DFT (PBE) run on (100)-oriented Cd2 Sn1 Te3 surface [#139], 4.4 Å thick finished: mean distance to the nearest neighbour = 2.856 Å, distance between the film's outermost nuclei = 3.188 Å, shortest distance between two atoms = 2.799 Å
MACE-MPA-0 (machine-learned potential) run on (110)-oriented Mg2 O1 S1 surface [#123], 19.4 Å thick finished: surface energy = -0.4 J/m2
HSE06@PBE run on (100)-oriented ordered Ga0.5Al0.5N surface [#31], 6.3 Å thick finished: ionization energy = 6.8 eV
DFT-LDA run on ordered Mo0.5W0.5CrSi4 [#2] finished: calculated band gap = 0.0 eV
LDA (VWN) run on CdCl2-type CoCl2, 2D sheet, 1L finished: largest spin moment on one atom = 2.487 μB
DFT-LDA run on Mo1 S10 Ta4 [#8] finished: density of states within about 0.4 eV of the Fermi level = 0.486 states/eV per atom
DFT (PBEsol) run on HfZrN2 [P4/mmm], F substituting for N (next to 2 Hf and 4 Zr), 1 in 16 finished: density of states within about 0.4 eV of the Fermi level = 0.316 states/eV per atom
HSEsol run on rutile VO2 [P42/mnm], (100) surface, 11.3 Å film finished: net moment = 0.3 μB/atom
DFT (PBE) run on (001)-oriented Pt1 Sn4 surface [#68], 6.5 Å thick finished: work function = 4.2 eV; vs measured: Pt1 Sn4 (orthorhombic Pt1 Sn4, Ccce): work function 4.7 eV (film, (010) face, photoemission secondary electron cut-off)
rev-vdW-DF2 run on HfTiN2Cl2 [Pmm2], sheet, 2 layers (remark: doubtful) finished: ionization energy = 5.5 eV
DFT (PBE) run on ordered Hf0.25Ti0.25Zr0.5O2 [#21] (remark: doubtful: the cell and its end members may not have kept one structure) finished: energy of mixing from HfZrO4 and TiZrO4 in the I-4m2 structure = 3.347 meV/atom
PET-OMAD-S (machine-learned potential) run on As1 In1 Mo6 [#200], mercury at the indium position, 1 out of 4 finished: substitution energy = 0.5 eV